Simulation summary

* PdAuSn2 (P-3m1), (10-10) surface, 7.3 Å film: DFT-PBE average nearest-neighbour interatomic distance 2.721 Å, geometric slab thickness excluding atomic radii 5.583 Å, shortest nearest-neighbor distance 2.704 Å
* beta-gallium selenide, two-dimensional structure, 1-layer: revPBE+D3 ionization energy 5.70 eV; vs lab value: GaSe (P-6m2): ionisation energy 5.4 eV (ultraviolet photoemission in ultrahigh vacuum)
* YNbO4 (P2/c): DFT-PBEsol theoretical widest gap in the density of states around EF 3.279 eV, theoretical highest occupied to lowest unoccupied eigenvalue gap 3.279 eV; vs lab value: YNbO4 (monoclinic fergusonite, C2/c): band gap 4.55 eV (powder, UV-vis diffuse reflectance)
* baddeleyite (zirconia), Nb_Zr center, 25% Nb doping: DFT-r2SCAN theoretical widest gap in the density of states around EF 2.994 eV, theoretical highest occupied to lowest unoccupied eigenvalue gap 0.381 eV; vs lab value: undoped ZrO2 (P21/c): band gap 5.3 eV
* 1T-tantalum diselenide, with -3% equibiaxial strain applied parallel to (0001): r²SCAN+rVV10 electronic density of states near the Fermi level (within about 0.4 eV) 0.423 states/eV per atom
* Mg4ZnO5 (C2/m, #12), neutral Vac_O center (next to 4 Mg and 2 Zn), 30-atom cell, μi = μi(pure element): DFT (LDA) (remark: doubtful: it includes the strain energy of another functional's geometry) formation energy E_f 5.96 eV
* CuCoTiO4 (Imma, #74): DFT-PBEsol unit-cell parameter a 5.800 Å, cell length b 5.915 Å, lattice parameter c 8.040 Å
* ScP (scandium phosphide) (P6_3/mmc, #194): PET-MAD-S 1.6 (machine-learned potential) formation energy from the elements -1.65 eV atom⁻¹; vs lab value: ScP (Fm-3m): formation enthalpy -343 kJ/mol (298 K, Knudsen effusion at 1767-2209 K)
* BaSnS2 (P2_1/c, #14), (010) facet, film thickness 18.0 Å: PBE+D3 ionization energy 3.59 eV
* TiAl2 (I41/amd), (001) surface, 18.1 Å film: DFT-PBE electronic density of states near the Fermi level (within about 0.2 eV) 0.433 states/eV per atom
* Sn3SiC4 (P-43m, #215), neutral Vac_C center, 32-atom cell, μi = μi(pure element): PBE+D3 (remark: doubtful: it includes the strain energy of another functional's geometry) formation energy E_f 1.52 eV
* MoZn7 (Fm-3m, #225), Ag_Zn center (next to 12 Zn), substitution level 1/28: DFT-PBEsol substitution energy -0.19 eV
* paratellurite (tellurium dioxide): MACE-MPA-0 (machine-learned potential) formation energy from the elements -1.21 eV atom⁻¹; vs lab value: formation enthalpy -77.69 kcal/mol (298 K)
* spinel zinc gallate (Fd-3m, #227), Cd_Ga center, substitution level 1/8: DFT-PBE (remark: doubtful: the moment doesn't fit the electron count, so bands are partly filled on this k-mesh) total spin moment ms of the cell 0.882 μB, maximum site-projected spin moment 0.109 μB
* In2AlGaSb4 (I-4): PET-OMAD-S (machine-learned potential) bulk modulus B0 45 GPa
* Li5Al4 (C2/m, #12): r²SCAN+rVV10 electronic density of states near the Fermi level (within about 0.4 eV) 0.145 states/eV per atom
* rock-salt BaTe (Fm-3m), neutral H interstitial, 32-atom cell: AM05 theoretical widest gap in the density of states around EF 0.872 eV, theoretical highest occupied to lowest unoccupied eigenvalue gap 0.294 eV
* TiSe (P63/mmc), (10-10) surface, 8.7 Å film: DFT-PBEsol surface formation energy 1.09 J/m2
* SnPt2S3Se3 (Cm, #8), two-dimensional structure, N = 2 layers: PBE+D3(BJ) cleavage energy Ecl 0.49 J/m2
* HfTaS2Se2 (P2/m, #10), two-dimensional structure, N = 2 layers: DFT (LDA) work function φ 5.24 eV
* Cu4Bi3SbS8 (Pm, #6): PET-OMAD-S (machine-learned potential) volume 20.9 Å^3/atom
* MoN2 (P63/mmc), Nb substituting for Mo, 1 in 8: DFT (LDA) (remark: doubtful: it includes the strain energy of another functional's geometry) substitution energy -0.26 eV
* Ga2SeS (Pmn2_1, #31): DFT-PBE static relative permittivity 12.4
* HfZrS4 (I-4m2, #119), (100) facet, film thickness 5.1 Å: DFT-PBEsol (remark: doubtful: it includes the strain energy of another functional's geometry) surface formation energy 0.33 J/m2